compound & space group & case & experimental value & method & remark & result \\
\hline
LaAlGe & P-6m2 & - & - & HSE06 & - & near-Fermi-level density of states (DOS, window half-width ≈ 0.2 eV) 0.158 states/eV per atom \\
NaCaLaH6 & P3 & - & - & r²SCAN & doubtful & CBM effective mass 1.29 m0 \\
monoclinic B1 Ga2 In1 P1 Sb3 & Cm, No. 8 & (010) in-plane biaxial strain of +1% & - & PBEsol & - & strain-induced change in total energy 1.791 meV per atom; average of the two in-plane principal stresses (tension taken as positive) 1.084 GPa \\
hexagonal BaSi2 (barium disilicide) & P6/mmm, No. 191 & (11-20) in-plane biaxial strain of -3% & - & MS-B86bl & doubtful & strain-induced change in total energy 14.53 meV per atom \\
eta-AuSn4 & Ccce & -0.8% biaxial strain in the (001) plane & unstrained AuSn4 (Aea2): volume = 24.84 Å³/atom (diffraction) & HSE03+SOC & - & average volume per atom 25.2 Å3/atom \\
tetragonal Fe1 Mn1 Ru4 Ta2 & I4/mmm, No. 139 & - & - & r²SCAN & - & near-Fermi-level density of states (DOS, window half-width ≈ 0.2 eV) 0.498 states/eV per atom; electron spin polarization in an energy window around EF 50.68 %; largest atomic spin magnetic moment 3.795 μB \\
tetragonal Pt1 Se1 Sr2 & P4/mmm, No. 123 & - & - & r²SCAN & doubtful: two programs disagree under PBEsol & ρ_calc 6.226 g/cc \\
trigonal Al2 Ga1 In3 Sb6 & P3m1, No. 156 & - & - & PBEsol & - & frequency of the lowest Γ-point optical mode (negative values denote imaginary frequencies) 23.76 1/cm; orientation-averaged phonon thermal conductivity at 300 K 8.219 W/m-K; κ_lat ⊥ c at 300 K 9.556 W/m-K; average κL at 300 K (isotopically pure) 8.283 W/m-K \\
tetragonal Ca2 O4 V1 & I4/mmm, No. 139 & - & - & PET-OMat-S (machine-learned potential) & - & average volume per atom 12.6 Å3/atom \\
tetragonal F6 Nb1 V1 & I4/mmm, No. 139 & uniaxially strained by +1% along [110] & - & r²SCAN & - & total magnetic moment per atom 0.00 μB per atom \\
LiCaCoH6 & F-43m & +2% biaxial strain in the (110) plane, other dimensions held & - & PBEsol & - & frequency of the lowest Γ-point optical mode (negative values denote imaginary frequencies) 172.8 1/cm; average ε∞ 4.477; isotropically averaged refractive index n(λ → ∞) 2.116 \\
ZrTa2C & Cmmm & - & - & HISS & doubtful: the cell is unstable against strain in DFT & B0 196 GPa \\
tetragonal Au2 Mg1 Sn1 Te4 & I-4, No. 82 & - & - & SevenNet-l3i5 (machine-learned potential) & - & frequency of the lowest Γ-point optical mode (negative values denote imaginary frequencies) 24.61 1/cm \\
tetragonal Ba1 Cu2 Mg2 & I4/mmm, No. 139 & uniaxially strained by +1.5% along [001] & - & r²SCAN & - & near-Fermi-level density of states (DOS, window half-width ≈ 0.2 eV) 0.533 states/eV per atom \\
palmierite-type strontium orthovanadate & - & (10-10) in-plane biaxial strain of +3% & - & PBEsol & - & strain-induced change in total energy 11.91 meV per atom; average of the two in-plane principal stresses (tension taken as positive) 4.225 GPa \\
orthorhombic O3 Sr1 & Aea2, No. 41 & - & - & r²SCAN & - & calculated direct gap Eg,dir 2.885 eV \\
Ti3Ru & Pm-3n & - & - & HSE06 & - & near-Fermi-level density of states (DOS, window half-width ≈ 0.2 eV) 0.786 states/eV per atom \\
rhombohedral Ba2 Br3 H3 O3 Sr1 & R3, No. 146 & uniaxially strained by -1% along [11-20] & - & HSE06 & - & calculated direct gap Eg,dir 5.528 eV \\
BaSiN2 & I-42d & - & - & r²SCAN & - & frequency of the lowest Γ-point optical mode (negative values denote imaginary frequencies) 82.48 1/cm; average ε∞ 5.596; isotropically averaged refractive index n(λ → ∞) 2.365; extraordinary minus ordinary refractive index -0.087 \\
orthorhombic Pb1 Ti1 & Cmcm, No. 63 & - & - & PBEsol & - & frequency of the lowest Γ-point optical mode (negative values denote imaginary frequencies) 36.02 1/cm \\
orthorhombic MnTe (manganese telluride) & Cmc21, No. 36 & (100) in-plane biaxial strain of +1.2% & unstrained MnTe (NiAs type, P63/mmc): ordered moment = 5 μB (for Mn) & optB88-vdW+U+SOC & - & largest atomic spin magnetic moment 4.494 μB; largest magnitude of the atomic orbital moment μL 0.018 μB \\
hexagonal As5 P1 Ta6 & P-62m, No. 189 & - & - & PBEsol & - & frequency of the lowest Γ-point optical mode (negative values denote imaginary frequencies) 111.1 1/cm \\
fcc aluminum & - & -3.6% strain along [111], no Poisson relaxation & unstrained Al (Fm-3m): band gap = 0 eV (a metal, no gap) & HSE06 & - & calculated VBM–CBM gap 0.00 eV \\
orthorhombic Cu1 S4 V2 & Imm2, No. 44 & - & - & MACE-MPA-0 (machine-learned potential) & without LO-TO splitting & top zone-centre optical mode 415 1/cm \\
tetragonal Al2 Fe1 Mn1 & P4/mmm, No. 123 & - & - & HSE06 & doubtful: it relaxed to a cell whose proportions differ from the given one's by over 8% & calculated VBM–CBM gap 0.00 eV \\
trigonal Ba1 Cu2 Sc1 Si2 & P-3m1, No. 164 & - & - & HSE06 & - & near-Fermi-level density of states (DOS, window half-width ≈ 0.2 eV) 0.298 states/eV per atom \\
cubic Cu1 In1 Ir1 Zr1 & F-43m, No. 216 & - & - & PET-MAD-S 1.6 (machine-learned potential) & - & polycrystalline longitudinal sound velocity 4.209 km/s; polycrystalline shear wave velocity 1.944 km/s; Debye temperature derived from elastic moduli 254.2 K \\
rhombohedral Cl6 In2 Pb1 & R3, No. 146 & - & - & r²SCAN & - & frequency of the lowest Γ-point optical mode (negative values denote imaginary frequencies) 32.65 1/cm; average ε∞ 3.669; isotropically averaged refractive index n(λ → ∞) 1.915; extraordinary minus ordinary refractive index 0.013 \\
orthorhombic Al2 In2 N1 P3 & Pmm2, No. 25 & uniaxially strained by +3% along [010] & - & HSE06 & - & calculated direct gap Eg,dir 0.871 eV; strain-induced change in total energy 7.283 meV per atom; uniaxial stress σ (positive in tension) 3.857 GPa \\
Al4CO4 & Cmc21 & +2% uniaxial strain along [010] & - & HSE06 & - & calculated direct gap Eg,dir 5.326 eV \\
rhombohedral Li2 Na1 P1 & R3m, No. 160 & - & - & MACE-MPA-0 (machine-learned potential) & - & average volume per atom 19.6 Å3/atom \\
Hf4Al2CF & P-3m1 & - & - & PBEsol & - & B0 122 GPa \\